Calculated properties

HfO2: polar orthorhombic HfO2 with 2 H added, in charge state +2, structure dfeda8 by our DFT code (PBEsol) → E − E_initial -0.62 eV
Cs10Cd2O7 (P-1) by DFT-PBE → mass density 4.66 g/cm^3, energy above the convex hull of competing phases -6 meV/atom, energy of cohesion 2.64 eV per atom
YScNi (P6̄2m, hexagonal), hydrogen interstitial (Hᵢ) by DFT-r2SCAN → binding energy of a single interstitial H atom 0.87 eV, volume change on inserting one H atom 1.3 Å³, change in total magnetization of the cell upon insertion of one H atom 0.00 Bohr magnetons
Ba₂PbB₆O₁₂(011̄5) surface (R3̄, rhombohedral) by r2SCAN+rVV10 → IP 5.6 eV
ZrPd (Cmcm) by DFT-r2SCAN → formation energy from the elements -0.7 eV per atom; vs measured: ZrPd (Cm): formation enthalpy -122.6 kJ/mol (high-temperature mixing calorimetry at 1400 K)
15-micrometre-thick layer of 4H GaN containing 8 × 10¹⁵ dopant atoms per cubic centimetre by VASP (mBJ) → VBD 2650 V, electric field at αn = 10⁴ cm⁻¹ 4.24 MV/cm
CaLa₂PtGe₂(201) surface (Pnma, orthorhombic) by DFT-r2SCAN → electron work function 3.1 eV
CsScH₂As₂O₈ (P1̄, triclinic) by DFT-r2SCAN → net magnetic moment μ 0.0 μ_B/atom
germanium (111) functionalized with a 2:1 mixed monolayer of CF₃ and phosphorus by VASP (PBE) → grafting energy E_graft 0.698 eV per site
Zn-doped AlSb (10^20.62 cm⁻³) grown at 700 °C with an anion share of 0.75 by VASP (PBEsol with hybrid band edges) (remark: in holes, at the solubility limit) → base-10 logarithm of the doping limit per cm³ 19.68
TlBiO₂ (P2/c, monoclinic) by DFT-r2SCAN → electronic contribution to the dielectric constant from r2SCAN 5.43
Ta-doped WSe₂ (10^20.7 cm⁻³) grown at 400 °C with an anion share of 0 by our DFT code (r2SCAN) (remark: an upper limit) → log10 of the compensating charge density in e/cm³ 12